DFT results

We ran GGA-PBE on a (10-10)-oriented trigonal indium gallium aluminum nitride In<sub>2</sub>GaAl<sub>3</sub>N<sub>6</sub> surface (space group P31m, #157) (film thickness 14.8 Å) and found that its electron affinity is 3.89 eV.

We ran PBE+D3(BJ) on ZnSnO3 (space group C2/m) (remark: doubtful) and found that its orientationally averaged effective hole mass (harmonic average) is 2.872 m_e.

We ran GGA-PBE on monoclinic K<sub>4</sub>Na<sub>2</sub>Al<sub>2</sub>AsP<sub>3</sub> (space group Cm, #8) and found that its static dielectric constant κ is 11.7.

When a (10-10)-oriented NiAs-type CrSb surface (film thickness 10.3 Å) is calculated with r²SCAN+rVV10 (remark: doubtful: it includes the strain energy of another functional's geometry), the surface formation energy is 1.13 J m-2.

When V<sub>Li</sub><sup>0</sup> (3-fold site) in rhombohedral lithium cerium oxide Li<sub>8</sub>CeO<sub>6</sub> (space group R-3, #148) (30 atoms/cell) is calculated with GGA-PBEsol, the theoretical largest energy gap near the Fermi level is 2.402 eV and the theoretical ε(lowest unoccupied) − ε(highest occupied) is 0.000 eV.

When rhombohedral SrCaBr<sub>3</sub>Cl (space group R3m, #160) is calculated with GGA-PBE, the orientationally averaged effective hole mass (harmonic average) is 0.913 m_e.

We ran r²SCAN on Mg<sub>Al</sub><sup>0</sup> in cubic magnesium cadmium aluminum oxide MgCdAl<sub>4</sub>O<sub>8</sub> (space group F-43m, #216) (28-atom cell, μ<sub>i</sub> = μ<sub>i</sub>(pure element)) and found that its energy of formation is 3.37 eV.

When rhombohedral gallium aluminum sulfide Ga<sub>3</sub>AlS<sub>6</sub> (space group R3, #146) is calculated with PBE0@PBE, the theoretical E<sub>g</sub> is 2.68 eV.

When the (0001) surface of omega-Zr (space group P6/mmm) (14.7 Å film) is calculated with GGA-PBE, the work function Φ is 3.38 eV. Measurements on Zr (P63/mmc) find a work function of 4.05 eV (thermionic).

When a freestanding sheet of orthorhombic GeSe (layer number N = 1) is calculated with rev-vdW-DF2, the electron affinity is 3.54 eV. Experiment gives GeSe (Pnma) an electron affinity of 4.27 eV (ionisation energy less the band gap).

When a (11-20)-oriented trigonal GaBP<sub>2</sub> surface (space group P3m1, #156) (film thickness 3.5 Å) is calculated with GGA-PBE, the electron affinity is 4.30 eV.

When monoclinic Al<sub>12</sub>P<sub>9</sub>SbAs<sub>2</sub> (space group Cm, #8) is calculated with r²SCAN, the mean atomic volume is 21.5 Å3/atom.

When a (0001)-oriented hcp Co surface (space group P6<sub>3</sub>/mmc, #194) (film thickness 14.1 Å) is calculated with r²SCAN, the N(E) within ~0.2 eV of E<sub>F</sub> is 0.721 states/eV per atom, the spin polarization P close to the Fermi level is -64.91 % and the highest spin magnetic moment among all atomic sites is 1.983 μ_B.

We ran GGA-PBE on the (010) surface of alpha-PbO2-type GeO2 (space group Pbcn) (5.4 Å film) and found that its electron affinity is 6.18 eV.

We ran LDA on the (001) surface of scheelite-type SrMoO4 (space group I41/a) (6.1 Å film) and found that its IP is 7.08 eV.

We ran PBE+D3(BJ) on a freestanding sheet of 6H-CdI<sub>2</sub> (space group P3m1, #156) (3-layer slab) and found that its cleavage energy E<sub>cl</sub> is 0.23 J m-2.

We ran HSE06@PBE on a freestanding sheet of HfZrP<sub>2</sub>Cl<sub>2</sub> (remark: doubtful: the step to a band edge, which was taken from another method's bands, may not hold here) and found that its IP is 6.20 eV.

We ran GGA-PBE on a (110)-oriented tetragonal HfSiO<sub>4</sub> surface (space group I4<sub>1</sub>/amd, #141) (film thickness 7.0 Å) and found that its IP is 7.84 eV.

When V<sub>S</sub><sup>0</sup> (site 3 of 3) in trigonal CeOS (space group P3m1, #156) (36-atom cell, μ<sub>i</sub> = μ<sub>i</sub>(pure element)) is calculated with SevenNet-l3i5+D3(BJ) (machine-learned potential), the energy of formation is 2.35 eV.

We ran LDA on a (110)-oriented tetragonal AgGaS<sub>2</sub> surface (film thickness 8.0 Å) and found that its IP is 6.17 eV.

When the aluminum arsenide AlAs is calculated with GGA-PBEsol, the cell parameter a is 5.685 Å. In the lab, it shows a = 5.662 Å (sphalerite, 298 K).

We ran Stillinger-Weber (force field) on rhombohedral Zn<sub>5</sub>S<sub>3</sub>Se<sub>2</sub> (space group R3m, #160) and found that its mean atomic volume is 21.0 Å3/atom.

When TiOBr (space group Pmmn) is calculated with MACE-MPA-0 (machine-learned potential) (remark: doubtful: it includes the strain energy of another functional's geometry), the formation energy per atom is -2.28 eV per atom.

When a (11-20)-oriented trigonal magnesium zinc oxide MgZnO<sub>2</sub> surface (space group P3m1, #156) (film thickness 4.9 Å) is calculated with SevenNet-0+D3(BJ) (machine-learned potential), the surface formation energy is 1.47 J m-2.